Simulation summary

* OsCs3F7 (P4/mbm): r2SCAN meta-GGA magnetisation 0.10 T
* Ni2Co6FeY3 (R-3m): r2SCAN meta-GGA magnetisation 0.73 T, spin polarisation at Fermi level -48 %
* Al3PdZr2 (P6_3/mmc): r2SCAN meta-GGA magnetisation 0.18 T, spin polarisation at Fermi level -35 %
* Eu5Cd2Sb5O (Cmcm): r2SCAN+rVV10 magnetisation 1.09 T, spin polarisation at Fermi level 93 %
* K2Cu5(OH)4Cl8·2H2O (Pc): r2SCAN+U magnetisation 0.026 T
* MnNiCuTe3 (P2_1/m): r2SCAN+rVV10 magnetisation 0.23 T, spin polarisation at Fermi level 37 %
* AmNaFr2Cl6 (Fm-3m): r2SCAN+rVV10 magnetisation 0.22 T
* NpSr2K3O6 (C2/m): r2SCAN meta-GGA magnetisation 0.11 T
* Np2SrCs3O9 (P3m1): r2SCAN+U magnetisation 0.044 T
* RbNa(O2)2 (P-1): r2SCAN meta-GGA magnetisation 0.23 T
* Co12Y2As7 (P-6): r2SCAN meta-GGA magnetisation 0.40 T, spin polarisation at Fermi level 68 %; vs measured: Co12Y2As7 (P63/m): saturation moment per atom 0.18 μB (powder, 1.8 K, SQUID magnetometry at 7 T)
* Sn2Eu2O7 pyrochlore: r2SCAN meta-GGA magnetisation 0.96 T